Computed values

* Ca3AuIn3Ge2 (space group P31m, trigonal): r2SCAN density of states within about 0.4 eV of the Fermi level 0.191 states/eV per atom
* GaAl3SbPAs2 (space group Amm2, orthorhombic): SCAN (remark: doubtful: the cell isn't fully relaxed) energy of formation -0.46 eV/atom
* Ti4Ir2Co4NiPtAl4 (space group I-42m, tetragonal): r2SCAN energy of formation -0.84 eV/atom
* Sr4IrO6 (space group R-3c, rhombohedral): PBEsol largest spin moment on one atom 0.435 μB
* silver aluminum sulfide (space group R-3m, rhombohedral): HSEsol calculated smallest direct gap 3.087 eV; vs experimental value: AgAlS2 (chalcopyrite, I-42d): band gap = 3.13 eV
* Ga3PAsSb (space group Pmn21, orthorhombic), Be(Ga) center (next to 1 As, 2 P and 1 Sb), 1 out of 12: HSE06 (remark: doubtful: it includes the strain energy of another functional's geometry) substitution energy 0.84 eV
* Sr3CaO4 (space group Pm-3m, cubic), P(O) center (next to 2 Ca and 4 Sr), 1 out of 16: r2SCAN (remark: doubtful) largest spin moment on one atom 0.594 μB
* L12 Fe3Pt (space group Pm-3m, cubic), Sb(Fe) center, 1 out of 24: LDA (remark: doubtful: the cells may differ in a second way, such as a distortion that only some of them made, so their differences needn't come from the stated change) density of states within about 0.4 eV of the Fermi level 1.254 states/eV per atom, spin polarisation near the Fermi level -32.19 %, net spin moment of the cell 61.46 μB, largest spin moment on one atom 2.692 μB
* ZnCdSn2O6 (space group R3, rhombohedral): MACE-MPA-0 (machine-learned potential) shear modulus (Hill average) 69.61 GPa, Young's modulus (Hill average) 182.5 GPa, highest zone-centre vibration of the computed cell 663.0 cm⁻¹, energy of mixing from ZnSnO3 and CdSnO3 in the R3c structure 9.428 meV/atom, Poisson's ratio (Hill average) 0.311, longitudinal speed of sound in a polycrystal 6.066 km/s
* Y2Pd4Sn (space group R-3m, rhombohedral), (10-11)-oriented surface, film thickness 11.6 Å: TM work function 3.39 eV
* BaNi3Zn2 (space group P6/mmm, hexagonal), Ga(Zn) center, Ga doping level: 25%: r2SCAN lattice constant a 5.455 Å, lattice constant c 3.786 Å, mean distance from the doped site to its 6 nearest neighbours 2.446 Å, change in volume per atom 0.495 %
* Ti5Nb (space group Amm2, orthorhombic), (110)-oriented surface, film thickness 7.8 Å: MS0 (remark: doubtful: it includes the strain energy of another functional's geometry) surface energy 2.10 J/m2
* CrFe2Ni5 (space group I4/mmm), neutral Fe-on-Ni antisite (next to 4 Fe and 8 Ni), 32-atom cell: r2SCAN density of states within about 0.4 eV of the Fermi level 0.890 states/eV per atom, spin polarisation near the Fermi level -2.40 %, net spin moment of the cell 45.44 μB, largest spin moment on one atom 2.888 μB
* HfNb3C4 (space group Cmmm, orthorhombic), Ti(Nb) center (site 1 of 2), 1 out of 12: PBEsol substitution energy -0.62 eV
* PtAuAgZn (space group P4mm, tetragonal), (110)-oriented surface, film thickness 4.1 Å: PBEsol calculated band gap 0.00 eV
* CuAgMnSiS4 (space group I-4, tetragonal): HSE06 bulk modulus 68 GPa
* Sc2Zn3Al (space group P63/mmc, hexagonal), (10-10)-oriented surface, film thickness 9.1 Å: HSE06 (remark: doubtful: it includes the strain energy of another functional's geometry) surface energy 1.36 J/m2
* Ga7PSb6 (space group P1, triclinic), Vac(Sb)^{×} center (site 1 of 6), 28-atom simulation cell, with respect to the elemental phases: LAK (remark: doubtful: it includes the strain energy of another functional's geometry) defect formation energy 2.73 eV
* Ta4AuC2P (space group P-6m2, hexagonal), C(Au)^{×} center, 32-atom simulation cell, with respect to the elemental phases: r2SCAN defect formation energy 3.07 eV
* Ta2Co3Au2 (space group R-3m, rhombohedral), (0001)-oriented surface, film thickness 13.3 Å: PBEsol+SOC net moment 0.15 μB/atom
* Ruddlesden–Popper Sr3Ti2O7, Ba(Sr) center (12-fold site), 1 out of 6: B1WC calculated widest gap near the Fermi level 3.242 eV, calculated gap between filled and empty levels 3.242 eV; vs experimental value: undoped Sr3Ti2O7 (I4/mmm): band gap = 3.44 eV (powder, 295 K, diffuse reflectance)
* 2H-niobium diselenide (space group P63/mmc, hexagonal), Mo(Nb) center, 1 out of 8: PBEsol+DMFT largest lasting moment of a d shell in the paramagnet 0.359 μB, largest instantaneous moment of a d shell 1.806 μB
* Cd7Se3Te4 (space group R3m, rhombohedral), S(Te) center (site 1 of 4), 1 out of 12: r²SCAN+D4 substitution energy -0.61 eV
* BaSrV4Mo2O16 (space group C2/m, monoclinic): PBEsol mean distance from Ba to its 6 nearest neighbours 2.819 Å, mean distance from Sr to its 6 nearest neighbours 2.626 Å
* Ge4Se3Te (space group P21/m): rev-vdW-DF2 mean electron mass 0.27 m_e
* BaMgPdZn (space group R3m), neutral Mg-on-Pd antisite, 32-atom cell: HSE06 density of states within about 0.4 eV of the Fermi level 0.477 states/eV per atom
* CdGa5Al5O16 (space group Cm), neutral O vacancy (site 12 of 12), 27-atom cell, from the pure elements: TM (remark: doubtful: it includes the strain energy of another functional's geometry) defect formation energy 4.91 eV
* La4Si2Sb (space group I-42d, tetragonal), Ge(Si) center, 1 out of 8: r²SCAN+SOC density of states within about 0.4 eV of the Fermi level 0.697 states/eV per atom
* TaW4S8Se2 (space group Cm, monoclinic), two-dimensional structure, 1L: rVV10 cleavage energy 0.47 J/m2
* MgCd2Hg2S5 (space group Imm2, orthorhombic), (100)-oriented surface, film thickness 4.1 Å: r2SCAN calculated band gap 1.93 eV
* Ca2PtAl3 (space group P63/mmc): r2SCAN density of states within about 0.4 eV of the Fermi level 0.329 states/eV per atom
* HoCuS2 (space group Pnma, orthorhombic), (100)-oriented surface, film thickness 6.7 Å: PBEsol (remark: not the ground state) net moment 1.00 μB/atom